Simulation summary

At the r2SCAN level, CsRb2LuF6 (cesium rubidium lutetium fluoride) (P21/c, monoclinic) shows a theoretical energy band gap of 5.8 eV. According to GW (G0W0 from HSE06), TlAsTe2 (R-3m, rhombohedral) (start: HSE06) has a theoretical energy band gap of 0.4 eV. Experimentally, TlAsTe2 (amorphous) has an optical gap of 0.62 eV (300 K). According to r2SCAN, the Mo-Cu-Be compound Mo2CuBe3 (Cmcm, orthorhombic) has a theoretical energy band gap of 0.0 eV. At the r2SCAN level, ScPa3N6 (R-3) shows a theoretical energy band gap of 1.6 eV. According to DD-r2SCANH with spin-orbit coupling, Pb2BrCl3 (Pmc21, orthorhombic) has a theoretical energy band gap of 4.5 eV. At the HSE06 level, TlLaSe2 (thallium lanthanum selenide) (Fd-3m, cubic) shows a theoretical energy band gap of 2.0 eV. According to HSE06, NaZnZr2F11 (sodium zinc zirconium fluoride) (C2/m, monoclinic) has a theoretical energy band gap of 8.2 eV. At the r2SCAN level, CsZnCl3 (cesium zinc chloride) (Immm, orthorhombic) shows a theoretical energy band gap of 5.2 eV. According to r2SCAN+rVV10, delafossite CoPdO2 (R-3m, rhombohedral) has a theoretical energy band gap of 0.0 eV. Experiment gives it a band gap of 0 eV (delafossite, metallic, no gap). At the HSE06 level, Li4Ca3Si2N6 (C2/m) shows a theoretical energy band gap of 3.5 eV. According to HSE06+D3, KC2N3 (P21/m, monoclinic) has a theoretical energy band gap of 3.9 eV. At the HSE06 level, CsCuS (cesium copper sulfide) (Cmcm, orthorhombic) shows a theoretical energy band gap of 2.8 eV. At the HSE06 level, CsSbO(OH)2 (P21/m, monoclinic) shows a theoretical energy band gap of 4.7 eV. At the HSE06 level, Zn2NCl (Pna21, orthorhombic) shows a theoretical energy band gap of 3.5 eV. Measurements on it find a band gap of 3.21 eV. At the DD-r2SCANH with spin-orbit coupling level, CuGaSnSe4 (copper gallium tin selenide) (I-4, tetragonal) shows a theoretical energy band gap of 1.4 eV. Experiment gives CuGaSnSe4 (tetragonal) a band gap of 1.42 eV. At the HSE06 level, HgAl2S4 (Fd-3m) shows a theoretical energy band gap of 2.4 eV.